formula & symmetry & system & functional & volume [Å³ per atom] & experiment \\
\hline
LuMoO4Br & P-1 & - & GGA-PBEsol & 17 & - \\
wurtzite SiC & - & - & GGA-PBEsol & 10 & volume = 10.34 Å³/atom (diffraction) \\
TaAu2 & I4/mmm & - & r2SCAN+rVV10 & 17 & - \\
SrPt2SiAl & I-4m2 & - & MACE-MPA-0 (machine-learned potential) & 20 & - \\
BaRaPd2O6 & P3m1 & - & r2SCAN+D3(BJ) & 15 & - \\
ScAuAg & I4mm & uniaxially strained by -2% along [110] & HSE06 hybrid DFT & 18 & - \\
LiAgF2 & P63/mmc & - & GGA-PBEsol & 11 & - \\
chloromagnesite (MgCl2) & - & - & HSE06+D3 & 23 & volume = 21.88 Å³/atom (diffraction) \\
ZnTe & - & uniaxially strained by -1.2% along [110] & r2SCAN meta-GGA & 28 & unstrained ZnTe (F-43m): volume = 28.22 Å³/atom (diffraction) \\
InScMo2O8 & P-3m1 & - & PET-MAD-S 1.6 (machine-learned potential) & 18 & - \\
AgZnPO4 & I-4 & biaxially strained by -0.8% in the (001) plane & revM06 & 14 & unstrained AgZnPO4 (P21/c): volume = 14.08 Å³/atom (296 K, diffraction) \\
BaZnO2 & Cmcm & biaxially strained by +3% in the (010) plane & GGA-PBEsol & 16 & unstrained BaZnO2 (P3121): volume = 17.00 Å³/atom (diffraction) \\
perovskite KZnF3 & - & at a pressure of 10 GPa & HSE06 hybrid DFT & 12 & KZnF3 (Pm-3m) at ambient pressure: volume = 13.29 Å³/atom (diffraction) \\
BaMg2N2 & P-3m1 & - & MS-B86bl & 16 & - \\
ZnGaAlS2O2 & C2 & - & GGA-PBEsol & 16 & - \\
B2PSb & R3m & - & r2SCAN meta-GGA & 15 & - \\
GaAlB2P4 & Pm & biaxially strained by -0.8% in the (100) plane & HSE06 hybrid DFT & 16 & - \\
Zr4SnGe & Imma & - & DFT-LDA & 20 & - \\
ZnRhF6 & R-3 & - & CHGNet 0.3.0 (machine-learned potential) & 13 & - \\
In4Al4PAs7 & R3m & - & HSE06 hybrid DFT & 25 & - \\
Mg2Lu2Zr & I4/mmm & - & r2SCAN+SOC & 25 & - \\
CsMg2Cd2P3 & R-3m & - & r2SCAN+rVV10 & 25 & - \\
PtPbBiO6 & P312 & +1.2% biaxial strain in the (0001) plane & vdW-DF3-opt2 & 14 & - \\
V4ZnAlN2 & P-6m2 & - & GGA-PBEsol & 11 & - \\
ZrNbC & R3m & - & PET-OMAD-S (machine-learned potential) & 15 & - \\
BaAu2 & P6/mmm & - & r2SCAN meta-GGA & 28 & volume = 27.44 Å³/atom (diffraction) \\
CuPtSn8 & C222 & - & r2SCAN meta-GGA & 24 & - \\
NbNi3 & Pm-3m & - & DFT-LDA & 12 & NbNi3 (Pmmn): volume = 12.44 Å³/atom (diffraction) \\
Ga3AlSb4 & Amm2 & uniaxially strained by -1.2% along [001] & DFT-LDA & 28 & - \\
Ba2BiI & R-3m & - & SG4 & 45 & - \\
Au3AgZn4 & R-3m & at a pressure of 5 GPa & MACE-MPA-0 (machine-learned potential) & 15 & - \\
YBiO2I2 & P4mm & biaxially strained by +1% in the (001) plane & rVV10 & 25 & - \\